Simulation summary

ZrS2 (space group I41/amd) by PBE+D3(BJ) → ΔE relative to P21/c 102.0 meV atom⁻¹
SnPtS4 (space group P3m1) by PBE0 → computed VBM–CBM gap 2.1 eV
TiMo2Co2Si3 (space group Cmcm), at 6 GPa by PBE → atomic volume 13 Å³ per atom
SmRhIn5 (space group P4/mmm) by LAK → net magnetic moment μ 0.8 μB/atom
In2GaAsSb2 (space group Imm2), +3.6% biaxial strain in the (010) plane by PBEsol → lowest q = 0 optical phonon frequency ν_opt (minus sign if imaginary) 41.97 1/cm
RuPd2NiGe2 (space group P-4m2), +1% biaxial strain in the (001) plane, other dimensions held by AM05 → DOS within ~0.2 eV of E_F 0.772 states/eV per atom
KBiF4 (space group R-3m) by LDA → atomic volume 16 Å³ per atom
YInAl2O6 (space group P-3m1), on the lattice of ScInAl2O6 by PBEsol → lowest q = 0 optical phonon frequency ν_opt (minus sign if imaginary) 101.4 1/cm, mean clamped-ion dielectric constant 3.867, orientationally averaged refractive index in the long-wavelength limit 1.966, birefringence (n_e − n_o) -0.053
MnPt (space group P4/mmm), +3% biaxial strain in the (001) plane, other dimensions held by PBE → net magnetic moment μ 0.0 μB/atom
InGa3Al2N6 (space group Cm), +2% uniaxial strain along [010] by HSE06@PBE → computed VBM–CBM gap 3.0 eV
cubic perovskite PbSnO3 (space group Pm-3m) by LAK → Poisson's ratio (Voigt–Reuss–Hill average) 0.270, speed of sound (longitudinal, polycrystalline) 5.697 km/s, aggregate shear-wave velocity V_S 3.196 km/s, Debye temperature Θ_D from the average sound velocity 441.8 K
LiPt2 (space group Fd-3m) by PBE → speed of sound (longitudinal, polycrystalline) 4.245 km/s, aggregate shear-wave velocity V_S 2.348 km/s, Debye temperature Θ_D from the average sound velocity 302.3 K
Si2GeO6 (space group C222), +3% biaxial strain in the (100) plane by CHGNet 0.3.0 (machine-learned potential) → strain energy E_s 11.10 meV atom⁻¹, average of the two in-plane principal stresses (tension taken as positive) 4.043 GPa
WMoTe4 (space group P-6m2) by rev-vdW-DF2 → electron band mass 0.46 m_0
rhombohedral Bi2Se3, at 1.5 GPa by MACE-MPA-0+D3(BJ) (machine-learned potential) → atomic volume 27 Å³ per atom [measured: Bi2Se3 (R-3m) at ambient pressure: volume 28.38 Å³/atom (diffraction)]
Cs2PbCl3I3 (space group R3m) by PET-OMat-S (machine-learned potential) → ΔH_f -1.2 eV per atom
SrZrO3 (space group Pnma), -2% uniaxial strain along [010] by PBEsol → computed VBM–CBM gap 3.8 eV
YAlO3 (space group R-3) by PBE → ΔH_f -3.1 eV per atom [measured: YAlO3 (perovskite, Pnma): formation enthalpy -1813.4 kJ/mol (298 K)]
CuPt-ordered InGaAs2 (space group R3m), +3% biaxial strain in the (0001) plane by PBEsol → strain energy E_s 16.61 meV atom⁻¹, average of the two in-plane principal stresses (tension taken as positive) 3.404 GPa
VNbO4 (space group Cmmm), +0.5% biaxial strain in the (100) plane by PBE → computed VBM–CBM gap 0.0 eV
Al4Zr2C5 (space group R-3m), -1.5% biaxial strain in the (0001) plane by r2SCAN → out-of-plane strain normal to (0001) 0.618 %
Cu5Zn (space group P-3m1), -2.4% biaxial strain in the (11-20) plane by PBEsol → a 2.524 angstrom, unit cell dimension c 12.15 angstrom, crystallographic density D_x 9.264 g/cm^3, mean nearest-neighbour distance 2.474 angstrom, min. Zn–1NN distance 2.521 angstrom, longest Zn bond length in the first coordination shell 2.621 angstrom
rutile TiO2 (space group P42/mnm), -0.5% biaxial strain in the (001) plane by PET-MAD-S 1.6 (machine-learned potential) → strain energy E_s 0.589 meV atom⁻¹, average of the two in-plane principal stresses (tension taken as positive) -1.828 GPa
GeFe2O4 (space group Fd-3m), at 6 GPa by PBE → a 8.363 angstrom, crystallographic density D_x 5.639 g/cm^3, mean nearest-neighbour distance 1.878 angstrom, min. O–1NN distance 1.788 angstrom, longest O bond length in the first coordination shell 1.788 angstrom, volumetric change -3.162 % [measured: GeFe2O4 (spinel, Fd-3m) at ambient pressure: a = 8.411 Å (normal spinel); GeFe2O4 (spinel, Fd-3m) at ambient pressure: density 5.51 g/cm³ (X-ray density, natural brunogeierite)]
alpha-MoCl3 by LDA → highest spin magnetic moment among all atomic sites 1.529 μ_B
Li4Cr3ZnO8 (space group R-3m) by r2SCAN → highest spin magnetic moment among all atomic sites 2.680 μ_B
Zn2SSe (space group P3m1), -1% uniaxial strain along [11-20] by LDA → computed minimum direct band gap 1.478 eV
GeS, sheet, -1.5% biaxial strain in its plane by PBE (remark: without LO-TO splitting) → highest Γ-point phonon frequency 330 1/cm
ScCl3 (space group R-3), +3% biaxial strain in the (0001) plane by HSE06+D3(BJ) → computed VBM–CBM gap 5.2 eV
SbIn2P3 (space group P-6m2) by PBE (remark: doubtful) → DOS within ~0.2 eV of E_F 0.380 states/eV per atom
WNbSe4 (space group P-6m2) by PBE+D3(BJ) → DOS within ~0.2 eV of E_F 0.461 states/eV per atom
Ge6SiC5 (space group Cm), at 4 GPa by r2SCAN → a 11.69 angstrom, b 3.067 angstrom, unit cell dimension c 9.533 angstrom, crystallographic density D_x 5.597 g/cm^3, mean nearest-neighbour distance 1.894 angstrom, min. C–1NN distance 1.489 angstrom